Computed values

r²SCAN gives InAg3Sr2 (No. 8) (3 GPa) a maximum distance from Ag to its first-shell neighbors of 3.558 angstrom and a relative volume variation of -5.886 %.
r²SCAN gives Al2SiS (I-42d) an electron band mass of 0.34 m0.
GGA-PBEsol predicts that Sn4CdSe4Te (No. 44) (lattice fixed to that of CdZn4Se4Te) has a density of states within about 0.2 eV of the Fermi energy of 0.420 states/eV per atom.
HSE predicts that BeCsAs (No. 187) (remark: doubtful) has a directionally averaged hole effective mass (harmonic mean) of 0.370 m0.
r²SCAN predicts that AlInMgSeS3 (No. 1) has a cell volume per atom of 25 A^3/atom.
r²SCAN predicts that NbHfScO6 (No. 163) has a static dielectric constant κ of 44.
GGA-PBEsol predicts that TiP-type HfP (P63/mmc) has a basal-plane resistivity due to electron-phonon scattering at room temperature of 20.61 μΩ cm, a ρ_ph(300 K) along c of 32.95 μΩ cm, an electron-phonon coupling parameter of 0.209 and a mean free path of electrons at room temperature of 12.12 nm.
GGA-PBEsol predicts that SnPb2Se2Te (No. 164) (+3% isotropic strain within the (10-10) plane) has a cell volume per atom of 30 A^3/atom.
PET-OMAD-S+D3(BJ) (machine-learned potential) gives Hg2CdSe2Te (No. 36) a cell volume per atom of 29 A^3/atom.
GGA-PBEsol predicts that AuIn4Sb5 (No. 82) has an enthalpy of formation of 0.0 eV/atom.
PET-OMAD-S (machine-learned potential) predicts that Al3Zn3Ag2 (No. 155) has a cell volume per atom of 16 A^3/atom.
When unstrained C (Fd-3m) is measured, the thermal conductivity is 2200 W/(m K) (300 K). When unstrained C (diamond, Fd-3m) is measured, the thermal conductivity is 2000 W/(m K) (293 K). GGA-PBEsol gives diamond (carbon) (+1.2% uniaxial deformation along [111]) a lowest ω_opt(Γ) (< 0 if imaginary) of 1274 1/cm, a Tr(κ_L)/3 at room temperature of 2229 W/mK, a phonon thermal conductivity perpendicular to the c-axis at room temperature of 2240 W/mK, a κ_ph ∥ c at room temperature of 2206 W/mK and a κ_l,avg (300 K, no isotope scattering) of 3084 W/mK.
GGA-PBEsol predicts that Al5P4As (Imm2) (remark: doubtful) has an electron band mass of 0.31 m0.
HSE gives LiYSrSe3 (No. 63) an enthalpy of formation of -2.0 eV/atom.
PET-OMAD-S (machine-learned potential) predicts that Ba3SSe2 (No. 71) (remark: without LO-TO splitting) has an ω_max(Γ) of 173 1/cm.
r²SCAN gives SnSrSO6 (No. 149) (remark: doubtful) a directionally averaged hole effective mass (harmonic mean) of 4.584 m0.
r²SCAN+D3(BJ) predicts that Al3GaB2P6 (No. 156) has a directionally averaged hole effective mass (harmonic mean) of 0.377 m0.
DD-RSH-CAM gives Sn2BaCs2Te4 (No. 12) a calculated direct gap E_g,dir of 1.402 eV.
r²SCAN gives Ge3C (No. 166) (lattice fixed to that of Si3C) a calculated energy gap of 0.0 eV.
r²SCAN gives Sn3Mg4Ca4Ge (No. 107) an enthalpy of formation of -0.6 eV/atom.
PET-OMAD-S (machine-learned potential) predicts that NiMn3 (No. 221) has a cell volume per atom of 10 A^3/atom.
MS0 predicts that Y2CaO4 (No. 227) has a calculated direct gap E_g,dir of 4.885 eV.
r²SCAN predicts that Cu2AuAg5 (No. 139) has an intrinsic resistivity at 300 K of 3 μΩ cm.
In the lab, LiO (P63/mmc) shows a volume of 8.47 Å³/atom (diffraction). WC gives LiO (P-6m2) a cell volume per atom of 8 A^3/atom.